| formula | space group | case | theory | volume per atom [Å^3/atom] | experiment |
|---|---|---|---|---|---|
| BaNbAs2 | R-3m | - | DFT-r2SCAN | 24.7 | - |
| C₁₄H₂₄Si₂ | C2/m | 1 GPa | r2SCAN+rVV10 | 8.8 | C14H24Si2 (C2/m) at ambient pressure: volume 10.27 Å³/atom (173 K, diffraction) |
| Sn₅Ba₃ | Cmcm | (001) plane strained biaxially by +2% | PET-MAD-S 1.6 (machine-learned potential) | 36.6 | unstrained Sn5Ba3 (Cmcm): volume 34.51 Å³/atom (diffraction) |
| CoCr₈ | I4/mmm | (001) plane strained biaxially by +4.5% | MACE-MPA-0 (machine-learned potential) | 12.4 | - |